First-principles data

| formula | symmetry | case | theory | remark | result | observed |
|---|---|---|---|---|---|---|
| LaAuPdIn | R3m | - | LAK | doubtful: it includes the strain energy of another functional's geometry | ΔHf -0.7 eV per atom | - |
| L12 PtFe3 | Pm-3m, cubic | - | PBEsol+SOC | - | calculated bandgap energy 0.0 eV | - |
| monoclinic Ga2HgS2Se2 | C2, monoclinic | at 2 GPa | HSE06 | - | calculated bandgap energy 2.2 eV | - |
| tetragonal TlHg2AgTe4 | I-42m, tetragonal | - | GGA-PBEsol | - | G_Hill 13.34 GPa; E_VRH 36.15 GPa; c11 51.42 GPa; c12 36.49 GPa; c13 36.36 GPa; c33 51.95 GPa | - |
| monoclinic GaTaOCl4 | C2, monoclinic | - | HSE06 | - | calculated direct gap Eg,dir 3.154 eV | - |
| rutile-type ruthenia | - | +2% biaxial strain in the (110) plane | r²SCAN | - | V/N 11 Å³/atom | unstrained RuO2 (P42/mnm): volume 10.46 Å³/atom (diffraction) |
| hexagonal CuNiSr2Sb2 | P-6m2, hexagonal | - | GGA-PBEsol | - | c33 73.77 GPa; c44 31.13 GPa; intraband plasma frequency ωp (isotropic average) 3.193 eV; free-carrier plasma energy in the ab plane 3.881 eV; ⟨ρλ⟩ (orientational average) 26.34 10⁻¹⁶ Ω m²; ρλ figure of merit for basal-plane transport 18.71 10⁻¹⁶ Ω m² | - |
| ScPt2Sn | I4/mmm | - | r²SCAN | - | theoretical density 12.98 g/cm^3; mean distance to the closest neighbouring atom 2.845 Å; a-axis lattice constant 4.585 Å; lattice parameter c 6.741 Å; average Pt-site bond length (12 nearest neighbors) 2.977 Å | - |
| tetragonal MnCu2SiSe4 | I-42m, tetragonal | - | PBEsol+U+SOC | - | hole effective mass mh* harmonically averaged over directions 0.277 mₑ; maximum atom-resolved spin moment 4.531 μB; highest atom-resolved orbital moment mL in absolute value 0.007 μB | - |
| trigonal Al2AgAu2La | P-3m1, trigonal | on the lattice of SrAu2AgAl2 | GGA-PBEsol | - | phonon contribution to the basal-plane electrical resistivity at 300 K 18.56 μΩ cm; phonon-limited electrical resistivity ρc at 300 K 65.33 μΩ cm; total EPC strength λ 0.542; 300 K electron mean free path 6.252 nm | - |
| cubic Cs2PoBr6 | Fm-3m, cubic | - | r²SCAN | - | orientationally averaged electronic relative permittivity εr,∞ 3.555; long-wavelength index of refraction (isotropic average) 1.886; double refraction (ne − no) 0.000 | - |
| Sn4SSeTe2 | R3m | +3.6% biaxial strain in the (11-20) plane | r²SCAN | doubtful: the cells may differ in a second way, such as a distortion that only some of them made, so their differences needn't come from the stated change; without LO-TO splitting | ω_max(Γ) 201 cm^-1 | - |
| cubic InCu4Ca | F-43m, cubic | -1.5% uniaxial strain along [001] | HSE06 | - | calculated bandgap energy 0.0 eV | - |
| rhombohedral aluminium nitride (AlN) | R3m, rhombohedral | at 7.5 GPa | HSE06 | - | calculated bandgap energy 5.2 eV | AlN (phase not stated) at ambient pressure: band gap 6.2 eV (298 K, second group's measurement, ±0.1 eV, optical absorption) |
| rhombohedral ZnBeSTe | R3m, rhombohedral | -0.8% uniaxial strain along [0001] | GLLB-SC | - | calculated direct gap Eg,dir 2.125 eV | - |
| orthorhombic Al2GaBAs4 | Pmm2, orthorhombic | - | GGA-PBEsol | without LO-TO splitting | ω_max(Γ) 583 cm^-1 | - |